Computed values

orthorhombic Sr₂GeSe₂S₂ (Ama2) was studied in DFT-HSE06, where its calculated band gap equals 3.2 eV.
Within r2SCAN+U, Li4CuNi3(PO4)4 (Pm) is found to have a lowest optical vibration at Γ of 92 cm⁻¹.
Within DFT-r2SCAN, the (201) surface of Nb2FeB2 (P4/mbm) is found to have a surface energy of 3.0 J/m2.
Within r2SCAN+rVV10, tetragonal Bi₂MgCa (P4/nmm) is found to have a plasma frequency along a of 5.82 eV, a plasma frequency along b of 5.82 eV, a plasma frequency along c of 0.52 eV and a highest plasma frequency of any direction of 5.82 eV.
cubic BeCd₃Te₄ (P-43m) was studied in DFT-HSE06, where its calculated least direct gap equals 2.09 eV and its calculated band gap with spin-orbit coupling equals 1.79 eV.
NaYMo2O8 (I-4) was studied in an optimally tuned hybrid (PBE-based), where its tuned share of exact exchange at short range equals 21.6 % and its spread of the Wannier function that it's tuned on equals 1.14 Å².
tetragonal Au₂Pd₈Ge (P4/mmm) was studied in DFT-r2SCAN, where its formation energy equals -0.2 eV/atom.
La2GeAs (Cmcm) was studied in DFT-r2SCAN, where its formation energy equals -1.4 eV/atom.
Within DFT-r2SCAN, trigonal Hf₂O (P-31m) is found to have a magnetic moment of 0.0 μB/atom.
B4 MgSe was studied in r2SCAN+rVV10, where its hydrostatic piezoelectric coefficient equals 0.8 pC/N, its least principal strain coefficient in a field along the polar axis equals -5.2 pC/N, its largest piezoelectric shear coefficient equals 14.8 pC/N and its largest coupling of a shear thickness vibration equals 6.8 %.
Within DFT-r2SCAN, hexagonal Ta₅N₆ (P6₃/mcm) is found to have a bulk modulus of 309 GPa. Experiment gives it a bulk modulus of 287 GPa (powder, synchrotron XRD in a diamond anvil cell to 41 GPa).
Within DFT-r2SCAN, orthorhombic AlFeTb (Amm2) (remark: 4f moments left out) is found to have a magnetic moment of 0.2 μB/atom. In experiments on AlFeTb (MgZn2 type, P63/mmc), the saturation moment per atom is 2.15 μB.
Within anisotropic Eliashberg theory in r2SCAN, tetragonal In₄As₃Se (I-42m) is found to have a superconducting temperature by anisotropic Eliashberg theory in r2SCAN, with any correction for spin-orbit coupling of 0.0 K.
monoclinic Zr₂Sc₂N₃ (C2/m) was studied in DFT-r2SCAN, where its density equals 5.51 g/cm³, its energy above competing phases equals 77 meV/atom, its cohesive energy equals 6.60 eV/atom and its states at Fermi level equals 0.33 per eV per atom.
orthorhombic Pb₃In₂Cd (Cmmm) was studied in r2SCAN, with independent particles, where its film's extinction coefficient k at 248 nm equals 2.47 and its film's refractive index n at 248 nm equals 0.38.
orthorhombic IrNi₃Y₄ (Pmm2) was studied in DFT-r2SCAN, where its bulk modulus equals 88 GPa.